Mo4W3Al [Pmmm] / EAM (force field) / cell volume per atom 16 Å^3/atom
MgMnAl [Pmmm] / N12 / density of electronic states g(E) within roughly 0.4 eV on either side of the Fermi level 0.852 states/eV per atom / spin polarisation near the Fermi level -44.18 % / maximum spin magnetic moment on a single atom 2.016 μB
NbCu2 [P6/mmm], on the lattice of NbAu2 / WC / density of electronic states g(E) within roughly 0.2 eV on either side of the Fermi level 0.422 states/eV per atom / ⟨vF⟩ 3.833 10⁵ m/s
Ta5MoCN5 [P3m1] / r²SCAN+SOC / cell volume per atom 11 Å^3/atom
ordered W0.75Mo0.25N [P3m1] / PET-OMat-S (machine-learned potential) / cell volume per atom 12 Å^3/atom
ordered TiTaSi0.25Ge0.75 [Amm2], +2.4% (100) biaxial strain / DFT (PBEsol) / longest center-to-vertex distance in the Ge coordination polyhedron 2.796 angstrom / lattice strain Δd/d0 of the (100) planes -0.925 %
Cu2CdSiS2Te2 [Fmm2] / DFT (PBEsol) (remark: without LO-TO splitting) / highest Γ-point phonon frequency 426 1/cm
ordered BaS0.5Te0.5 [R3m] / SOGGA / cell volume per atom 36 Å^3/atom
Hf2VC [P63/mmc] / PBEsol+SOC / magnetization M 0.3 μB per atom
ordered MgGe0.5Si0.5As2 [I-4] / SevenNet-l3i5 (machine-learned potential) / shear modulus (VRH average) 18.96 GPa / VRH-averaged elastic modulus E 51.25 GPa / elastic constant C11 82.05 GPa / elastic constant C12 51.76 GPa / elastic constant C13 48.35 GPa / elastic constant C33 63.59 GPa
Mo3RuCN [C2] / r²SCAN+SOC / cell volume per atom 12 Å^3/atom
ordered GaTe0.75Se0.25 [P3m1], under +2.25% shear between [0001] and [11-20] / HISS+SOC / calculated band gap Eg 1.2 eV
LaAs2O4Br [P4/mmm] / CAM-B3LYP / lowest zone-centre optic mode frequency (negative when imaginary) -326.7 1/cm
ScVO4 [Cmcm] / r2SCAN meta-GGA / cell volume per atom 13 Å^3/atom [experimental value: ScVO4 (I41/amd): volume 11.79 Å³/atom (296 K, diffraction)]
MgY2GeN4 [I-42m] / vdW-DF-cx / elastic constant C33 96.93 GPa / elastic constant C44 43.85 GPa / Poisson's ratio (Hill) 0.397 / aggregate compressional wave velocity VP 5.324 km s⁻¹ / transverse wave speed cT in a polycrystalline solid 2.199 km s⁻¹ / Debye temperature from elastic constants 299.0 K
ZrMoS2Te2 [P3m1] / rev-vdW-DF2 / lowest zone-centre optic mode frequency (negative when imaginary) 19.08 1/cm
V9Ti2Re [Cmmm] / PET-OMat-S (machine-learned potential) / cell volume per atom 14 Å^3/atom
Mg2C [Fm-3m] / DFT-LDA / cell volume per atom 13 Å^3/atom
Al3NP2 [P3m1], -3% (0001) biaxial strain / r2SCAN meta-GGA / lowest zone-centre optic mode frequency (negative when imaginary) 94.90 1/cm
HfPt2Cu [P4/mmm] / MACE-MPA-0 (machine-learned potential) / formation energy per atom -0.8 eV/atom
ErMnNi4 [F-43m] / DFT (PBEsol) / density 9.685 g cm⁻³ / average nearest-neighbor distance ⟨dNN⟩ 2.529 angstrom / a-axis lattice constant 6.792 angstrom / average distance from the Ni site to its 6 nearest neighbors 2.402 angstrom [experimental value: a = 6.96 Å (polycrystal, Debye-Scherrer X-ray diffraction)]
ordered NbS1.25Se0.75 [Cm] / HSE06+D3(BJ) / calculated band gap Eg 0.0 eV
HgPb4S5 [R-3m] / r²SCAN+rVV10 / cell volume per atom 25 Å^3/atom
KLuO2 [R3m] / DFT (PBEsol) / lowest zone-centre optic mode frequency (negative when imaginary) 87.64 1/cm / average ε∞ 3.723 / average lattice thermal conductivity at 300 K 10.71 W/(m K) / in-plane (⊥ c) lattice thermal conductivity at 300 K 13.79 W/(m K) / κph ∥ c at 300 K 4.566 W/(m K) / mean phonon thermal conductivity κph at 300 K, excluding phonon-isotope scattering 10.78 W/(m K)
Z-phase TaCrN [P4/nmm] / r2SCAN meta-GGA / lowest zone-centre optic mode frequency (negative when imaginary) 111.0 1/cm
Mg4HgS2Se3 [R3m], +3.6% shear strain between [11-20] and [0001] / HSE06 hybrid DFT / average nearest-neighbor distance ⟨dNN⟩ 2.513 angstrom / shortest Se nearest-neighbour distance 2.546 angstrom / longest center-to-vertex distance in the Se coordination polyhedron 2.648 angstrom
Na2ScSbTe4 [P2/m] / DFT (PBEsol) / directional harmonic mean hole mass ⟨1/mh*⟩⁻¹ 0.254 mₑ / shear modulus (VRH average) 19.26 GPa / VRH-averaged elastic modulus E 48.33 GPa / Poisson's ratio (Hill) 0.255 / aggregate compressional wave velocity VP 3.396 km s⁻¹
Mg3BN3 [P4/mmm], at a pressure of 12 GPa / r²SCANh / calculated minimum direct band gap 1.435 eV
L12 CrPd3 / HSEsol (remark: not the ground state) / lowest zone-centre optic mode frequency (negative when imaginary) 140.4 1/cm
CaCrF6 [R-3m] / DFT-LDA (remark: doubtful: it includes the strain energy of another functional's geometry) / formation energy per atom -3.2 eV/atom
ordered Si0.5Ge0.5 [C2/m], at a pressure of 2 GPa / GFN1-xTB (tight binding) / cell volume per atom 23 Å^3/atom
Y2InGe [Amm2] / SevenNet-0 (machine-learned potential) / formation energy per atom -0.7 eV/atom